Simulation summary

Calculations on a nanosheet of RhSb3S8 in R-3m, #166 (1-layer slab) with HSE06+D3(BJ) (remark: doubtful) yield a work function Φ of 5.25 eV. With r²SCAN, we obtain for an AgIn5(010) slab in Cmmm, #65 (6.5-Å-thick slab) (remark: doubtful) a work function Φ of 4.30 eV. Calculations on the (110) surface of HfPdAgIn in F-43m (7.0 Å film) with GGA-PBEsol yield a work function Φ of 4.38 eV. With optB88-vdW, we obtain for a pyrite-type PdSe2(010) slab (12.0-Å-thick slab) a work function Φ of 4.96 eV. As measured, PdSe2 (puckered pentagonal layered, Pbca) has a work function of 4.88 eV (film, 20 layers, Kelvin probe force microscopy). Calculations on a Hf4InC2As(11-20) slab in P-6m2, #187 (6.7-Å-thick slab) with r2SCAN+SOC yield a work function Φ of 3.59 eV. Calculations on a Ti5AuIn4(101) slab in P4/mmm, #123 (11.7-Å-thick slab) with LDA yield a work function Φ of 3.65 eV. Calculations on a film, in (10-10) orientation, of Ba7Sr4Ca (≈12-Å-thick layer with the outermost Ba substituted by Eu, indices in the ordered crystal's lattice basis) with r²SCAN (remark: doubtful: the cells may differ in a second way, such as a distortion that only some of them made, so their differences needn't come from the stated change) yield a work function Φ of 2.67 eV. With LDA, we obtain for a Co2AgCu(100) slab in I4/mmm, #139 (8.9-Å-thick slab) a work function Φ of 4.88 eV. With HSEsol, we obtain for a SrLa4Te5(100) slab in I4/mmm, #139 (9.1-Å-thick slab) a work function Φ of 2.74 eV. Calculations on a film, in (110) orientation, of RhNiAl2 (approx. thickness 12 Å, Ga instead of the outermost Al) with GGA-PBEsol yield a work function Φ of 4.87 eV. With HSE, we obtain for the (010) surface of YScMn2CSi2 in Cm (5.5 Å film) a work function Φ of 3.83 eV. With r2SCAN+rVV10, we obtain for the (110) surface of Pd4P in I41/a (3.6 Å film) a work function Φ of 4.78 eV. Calculations on the (100) surface of NbCuAl in I4mm (5.7 Å film) with r²SCAN yield a work function Φ of 3.94 eV. With HSE, we obtain for an Y4Ge2N(001) slab in I4/mmm, #139 (22.6-Å-thick slab) a work function Φ of 2.61 eV. With HSE, we obtain for a film, in (100) orientation, of Ta8Pd (approx. thickness 10 Å, Nb instead of the outermost Ta) a work function Φ of 3.53 eV. With GGA-PBEsol, we obtain for a Ca6AgGa5(010) slab in Cmmm, #65 (15.3-Å-thick slab) a work function Φ of 3.20 eV. With HSE, we obtain for an Ir3Rh(100) slab in I4/mmm, #139 (9.5-Å-thick slab) a work function Φ of 5.67 eV. Calculations on a La3Ni4Ga2(010) slab in C2/m, #12 (4.2-Å-thick slab) with vdW-DF2 yield a work function Φ of 3.24 eV. Calculations on a SrZnGa(100) slab in Imm2, #44 (6.9-Å-thick slab) with HSE yield a work function Φ of 3.20 eV. Calculations on the (10-10) surface of IrNi5 in P-62m (7.5 Å film) with HSE03 (remark: doubtful) yield a work function Φ of 4.08 eV. With BEEF-vdW, we obtain for an YFeSi(100) slab in P4/nmm, #129 (6.0-Å-thick slab) a work function Φ of 3.46 eV. Calculations on the (110) surface of FeNi2 in I4/mmm (5.2 Å film) with r2SCAN+rVV10 yield a work function Φ of 4.80 eV. With HLE16, we obtain for a Nb2Co2GaSb(110) slab in I-42d, #122 (6.1-Å-thick slab) a work function Φ of 4.40 eV. Calculations on an Y3Cu2Al(110) slab in P4/mmm, #123 (7.3-Å-thick slab) with r2SCAN+D3(BJ)-ATM yield a work function Φ of 3.44 eV. Calculations on a LaYZn2In2(11-20) slab in P-3m1, #164 (4.6-Å-thick slab) with HSE yield a work function Φ of 3.66 eV. With r²SCAN, we obtain for a ZrTiN2(010) slab in C2/m, #12 (4.7-Å-thick slab) a work function Φ of 3.02 eV. With HSE, we obtain for the (001) surface of MgTiZn in P4/nmm (10.3 Å film) a work function Φ of 3.70 eV. With MS1, we obtain for a film, in (111) orientation, of Ti3Te (≈7-Å-thick layer) a work function Φ of 3.78 eV. With r²SCAN, we obtain for chlorine on the selenium site (next to 2 Hf and 1 Te) in a sheet of HfTeSe4 (1 out of 24) (remark: doubtful) a work function Φ of 4.54 eV. With SG4, we obtain for a BaAuSn(11-20) slab in P-6m2, #187 (9.8-Å-thick slab) a work function Φ of 3.33 eV. Calculations on the (010) surface of NbW4Mo in Amm2 (4.7 Å film) with r²SCAN yield a work function Φ of 3.98 eV. With HSE06+D3(BJ), we obtain for a nanosheet of NbWMoSe6 in Cm, #8 (1-layer slab) a work function Φ of 5.52 eV.